Computed values

Within MACE-MPA-0 (machine-learned potential), GeZn2O3 in P3m1 is found to have a mean atomic volume of 14 Å³/atom.
MgZn6O7 in Imm2 was studied in DFT (PBE), where its mean atomic volume equals 12 Å³/atom.
Hg<sub>2</sub>IO in C2/c (under uniaxial strain of +0.8% in the [100] direction) was studied in PBE+D3(BJ), where its distance from O to its farthest first-shell neighbor equals 2.178 Å and its mean ε<sub>trans</sub> equals -0.465 %.
Within HSE06@PBE, AlB<sub>2</sub>N<sub>2</sub>P in Cm (under uniaxial strain of -1.5% in the [001] direction) is found to have a computed band-gap energy of 1.6 eV.
NaO (sodium peroxide) in P-62m (under biaxial strain of -0.8% in the (11-20) plane) was studied in mBJ, where its computed band-gap energy equals 5.2 eV.
O<sub>9</sub>Pb<sub>3</sub>Ti<sub>2</sub>Zr in P4/mmm was studied in MACE-MPA-0 (machine-learned potential), where its mean atomic volume equals 13 Å³/atom.
Within PBE+D3(BJ), NbO<sub>4</sub>W in P-6m2 (under biaxial strain of -1% in the (0001) plane) is found to have a unit-cell edge length a of 2.863 Å, a lattice constant c of 9.899 Å, a D<sub>calc</sub> of 8.051 g cm⁻³, a mean NN distance of 2.050 Å, a minimum first-shell distance around W of 2.053 Å and a distance from W to its farthest first-shell neighbor of 2.053 Å.
Within DFT (PBE), AgCuAl2 in P-6m2 (-1% biaxial strain in the (0001) plane) is found to have a computed band-gap energy of 0.0 eV.
Within PET-OMAD-S (machine-learned potential), zinc-blende gallium(III) phosphide (remark: without LO-TO splitting) is found to have a maximum zone-center phonon frequency (no LO-TO splitting) of 348 cm⁻¹. As measured, GaP (F-43m) has a highest zone-centre phonon of 367 cm⁻¹ (zinc blende, Raman spectroscopy).
Within r2SCAN meta-GGA, Li<sub>2</sub>MgO<sub>4</sub>Zr in I-4m2 (under uniaxial strain of -0.8% in the [001] direction) is found to have a wavenumber of the lowest-lying optical phonon at the Brillouin zone centre (negative if imaginary) of -50.67 cm⁻¹, a mean electronic dielectric constant ε<sub>∞</sub> of 3.724, a directionally averaged long-wavelength refractive index of 1.930 and a signed birefringence (n<sub>ε</sub> − n<sub>ω</sub>) of 0.029.
Within r2SCAN meta-GGA, NbW<sub>3</sub> in Pm-3m is found to have a computed band-gap energy of 0.0 eV.
Within DFT (PBEsol), BaMgBiCl in P4/nmm (at 1.5 GPa) is found to have a dilatation ΔV/V of -5.103 %.